We ran PET-OMat-S (machine-learned potential) on MgSe2 [No. 166] and found that its volume is 25.5 Å³/atom.

We ran hybrid DFT (HSE06) on Co4Si [No. 87] (uniaxial strain ε = -1.5% along [001]) and found that its volume is 11.4 Å³/atom.

We ran HISS on chalcopyrite zinc silicon nitride (biaxially strained by +2% in the (110) plane) and found that its volume is 10.4 Å³/atom.

When Zr3GeO8 [No. 121] is calculated with rigid-ion Morse (force field), the volume is 11.1 Å³/atom. In experiments on Zr3GeO8 (I-42m), the volume is 10.91 Å³/atom (diffraction).

We ran DFT (r2SCAN) on TiIrRhIn [No. 119] (biaxially strained by -1% in the (001) plane) and found that its volume is 15.4 Å³/atom.

We ran optPBE-vdW on Ba4LiZn [No. 123] and found that its volume is 45.4 Å³/atom.

When Al2TeSe [P-6m2] is calculated with rVV10, the volume is 28.8 Å³/atom.

We ran PBEsol+U on SrVNO2 [No. 99] and found that its volume is 12.3 Å³/atom.